Computed values

crystal	space group	case	functional	remark	result	experiment
CuGa2Al2Sb3Te2	I-4m2	-	r2SCAN	-	formation energy from the elements -0.31 eV atom⁻¹	-
skutterudite Sn3Ir2Te3	-	-	r²SCAN+rVV10	-	bulk modulus B_0 98 GPa	-
Th2GeSe	I41/amd	(100) facet	r2SCAN	on (100), next to Ge and Th	H2 dissociation barrier starting from the gas-phase molecule at the r2SCAN level 0.44 eV; ΔE‡_diss(H2*, r²SCAN) 0.66 eV; TS energy for H2 bond scission calculated with the r2SCAN meta-GGA 0.44 eV	-
Li2MgSiTe2Se2	Pc	-	derived from HSE06, and from the study of doping limits (r²SCAN, against HSE06's band edges)	-	Fermi energy range ΔE_F between the two doping limits 0.74 eV	-
HfNb4C3NH	Cm	-	PBEsol	-	shear modulus 175 GPa; Young's modulus E 432 GPa	-
K2PdS	Cmcm	-	r²SCANh	-	formation energy from the elements -0.93 eV atom⁻¹	-
RbNbTeO6	Imma	(121) facet	r2SCAN	perhaps lowered by a distortion	specific surface energy 1.03 J/m²	-
LiRh8CuIn10	P4/m	(100) facet	r²SCAN+rVV10	-	specific surface energy 1.30 J/m²	-
K2CdO2	P21/c	-	r2SCAN	-	atomic volume 19.2 Å³ per atom	K2CdO2 (Pbcn): volume 19.20 Å³/atom (diffraction)
Mo7N13	R3m	-	r²SCAN+rVV10	-	net spin moment 0.00 μB per atom	-
NaPd4Si4	I4/m	-	r2SCAN	-	calculated VBM–CBM gap 0.00 eV	-
Ni3Cd2Al2	I4/mmm	-	r2SCAN	-	bulk modulus B_0 122 GPa	-